Computed values

MgZnSn2P4O16 in C2/m was studied in HSE, where its calculated band gap equals 4.79 eV. Within HSE, Pt₆Cu₈SnPb in P1̄ (-1.5% biaxial strain in the (001) plane, other dimensions held) is found to have a calculated band gap of 0.00 eV. CdGeN₂ in I4̄2d was studied in SCAN0, where its calculated band gap equals 3.06 eV. Within GW (G0W0@r2SCAN), Mn₂Cl₂BrI in R3m (+1% uniaxial strain along [0001]) is found to have a calculated band gap of 3.92 eV. C₁₄H₄Se₁₂ in P1̄ was studied in DD-r2SCANH, where its calculated band gap equals 2.19 eV. CaPb₃Ge₂O₈ in C2 (-0.5% uniaxial strain along [010]) was studied in r2SCAN+SOC, where its calculated band gap equals 3.10 eV. In₈AlGaAs₁₀ in Cm was studied in HSE, where its calculated band gap equals 0.65 eV. Rh6Al5Ga3 in Pm was studied in HSE03, where its calculated band gap equals 0.00 eV. H₃PSe₄ in Cm was studied in HSE06+D3, where its calculated band gap equals 2.98 eV. Experiment gives YTaO4 (P2/c) an optical gap of 5.1 eV (at an unstated temperature, from absorption and luminescence, on a powder). YTaO₄ in Cmc2₁ (+1.5% uniaxial strain along [001]) was studied in HSE, where its calculated band gap equals 5.07 eV. Sr₃V₂Se₇ in I4/mmm (at 1.5 GPa) was studied in PBEsol+DMFT, where its calculated band gap equals 0.00 eV. Within HSE, ordered ZnS₀.₂₅Se₀.₇₅ in Amm2 (-1.5% uniaxial strain along [010], other dimensions held) is found to have a calculated band gap of 2.57 eV.